Computed values

K3Cu3P2 (R-3m, No. 166), 4 GPa; HSE; calculated bandgap energy: 2.01 eV
RaTiO3 (Pm-3m, No. 221); HSE; calculated bandgap energy: 3.02 eV
NbOClBr2 (C2, No. 5); DFT-LDA; calculated bandgap energy: 1.95 eV
Lu2AgO2 (I4/mmm, No. 139); HSE; calculated bandgap energy: 0.00 eV
SrMgRh2Ge2 (P-3m1, No. 164), using the CaMgRh2Ge2 cell parameters; DFT-LDA; calculated bandgap energy: 0.00 eV
Cd2HgS2Te (Imm2, No. 44); SCAN0; calculated bandgap energy: 1.51 eV
Ta3W (Cmcm, No. 63), using the V3W cell parameters; HSE; calculated bandgap energy: 0.00 eV
tetragonal SrTiO3, +2% strain along [100], no Poisson relaxation; r2SCAN+D3(BJ); calculated bandgap energy: 2.19 eV; vs experiment: SrTiO3 (perovskite, I4/mcm): band gap 3.25 eV (single crystal, 8 K, time-gated photoluminescence)
ZrTiPt2Si2 (P-4m2, No. 115), biaxially strained by -2.4% in the (100) plane, cell otherwise fixed; PBEsol+SOC; calculated bandgap energy: 0.81 eV
SrMgAg2Al2 (C2/m, No. 12); HSE; calculated bandgap energy: 0.00 eV
NiAs-type MgSe (P63/mmc); HSE; calculated bandgap energy: 3.36 eV; vs experiment: MgSe (zincblende, F-43m): band gap 4.0 eV
Cs3RbAu2P2 (Pm, No. 6), (001) in-plane biaxial strain of +1.5%; HSE; calculated bandgap energy: 1.41 eV
In4Bi3Sb (P-43m, No. 215); DFT-LDA; calculated bandgap energy: 0.00 eV
Sc4Se4TeS (C2/m, No. 12); r2SCAN+rVV10; calculated bandgap energy: 0.88 eV
InSn (P4/mmm, No. 123), uniaxial strain ε = +1% along [100]; HSE; calculated bandgap energy: 0.00 eV; vs experiment: unstrained InSn (phase not stated): band gap 0 eV (a metal, no gap)
Cs2SeI4 (I4/mmm, No. 139); GGA-PBEsol; calculated bandgap energy: 1.50 eV
In2O3 (R-3, No. 148), [11-20], [1-100] shear strain component = +0.75%; HSE; calculated bandgap energy: 2.74 eV; vs experiment: unstrained In2O3 (bixbyite, Ia-3): band gap 2.93 eV
NaLiCdSnS3Se (P1); GW (G₀W₀@HSE06); calculated bandgap energy: 3.31 eV
RbCaH2F (P4/mmm, No. 123), uniaxial strain ε = +0.8% along [100]; GGA-PBEsol; calculated bandgap energy: 2.83 eV
CdSc3C (Pm-3m); HSE; calculated bandgap energy: 0.00 eV
ZnCd3Se2Te2 (Cmm2, No. 35); LAK; calculated bandgap energy: 1.24 eV
CaMg2CdO4 (Cmmm, No. 65), (001) in-plane biaxial strain of -1.5%; PBEsol+D3(BJ); calculated bandgap energy: 2.22 eV
ferroelectric LiNbO3 (R3c, No. 161); HSE; calculated bandgap energy: 5.04 eV; vs experiment: band gap 4.0 eV (trigonal)
ScIn2GaN4 (R3m, No. 160); HSE; calculated bandgap energy: 2.42 eV
Rb2ZnSnTe4 (I-42m, No. 121), using the Rb2ZnGeTe4 cell parameters; OFR2; calculated bandgap energy: 0.81 eV
Y3GeTeSe (C2, No. 5); GGA-PBEsol; calculated bandgap energy: 0.00 eV
Li2Nb2Se3Te (P3m1); PBEsol+DMFT; calculated bandgap energy: 0.62 eV
Cd2Zn3S4Se (I-4m2, No. 119), using the Mg2Zn3S4Se cell parameters; vdW-DF2; calculated bandgap energy: 0.98 eV
SrCaAl2Si2O8F2 (C2, No. 5), (010) in-plane biaxial strain of -2.25%; HSE; calculated bandgap energy: 7.35 eV
HfZr2TiN4 (Cmmm, No. 65); HISS; calculated bandgap energy: 0.00 eV
Sc3GaAlN5 (R3m), +1.5% uniaxial strain along [0001]; HSE; calculated bandgap energy: 3.37 eV
Ru4Zn2GaGe (P4/mmm, No. 123); HSE; calculated bandgap energy: 0.00 eV